Simulation summary

compound, symmetry, system, method, remark, calculated energy gap [eV], experiment
MoSSe, "P3̄m1, trigonal", -, HSE06@PBE, -, 1.03, "MoSSe (P3m1): band gap 1.96 eV (film, 1 layer, 13 K, scanning tunnelling spectroscopy)"
zincblende aluminum arsenide, -, -, GW (G0W0@PBE), -, 2.09, band gap 2.23 eV (4 K)
Sr₂HfSnO₆, "I4/m, tetragonal", uniaxially strained by +2% along [110], HSE06@PBE, -, 6.18, -
Sn5Ge11, P3m1, at 3 GPa, LDA, -, 0.00, -
NaAuRe₂O₈, "I4̄, tetragonal", -, PBE, -, 1.29, -
Ni₆Ge₂P, "P6̄2m, hexagonal", -, r2SCAN, -, 0.00, -
rutile hafnia, -, -, LDA (VWN), -, 3.68, HfO2 (phase not stated): band gap 5.5 eV
SnSi₃C₄, "P4̄3m, cubic", "ε = +1% along [111], all other strain components zero", GW (G0W0@PBE), -, 2.41, -
GaAl₂As₃, "I4̄m2, tetragonal", -, GW (G0W0@PBE), -, 1.90, -
Ge₃Si₃N₈, "C2, monoclinic", -, HSE06@PBE, -, 4.69, -
rutile titanium dioxide, -, -, HSE03, -, 3.04, band gap 3.0 eV (rutile)
Ga₆Al₂NP₇, "Pm, monoclinic", ε_biax = +0.8% in the (100) plane, HSE06@PBE, -, 1.45, -
monoclinic tungsten(VI) oxide, "P2₁/c, monoclinic", at 2 GPa, HSE06@PBE, -, 3.14, WO3 (P21/c): band gap 2.6 eV (n-type)
Co₂NiSi₆, "P3̄m1, trigonal", uniaxially strained by -2.4% along [0001], PBE, -, 0.00, -
Pb₅S₂Se₂Te, "I4̄m2, tetragonal", -, PBEsol, doubtful: the cell's symmetry or starting geometry may have kept it from a lower structure, 0.34, -
InSc₂AlN₄, "I4̄m2, tetragonal", -, PBE, -, 1.45, -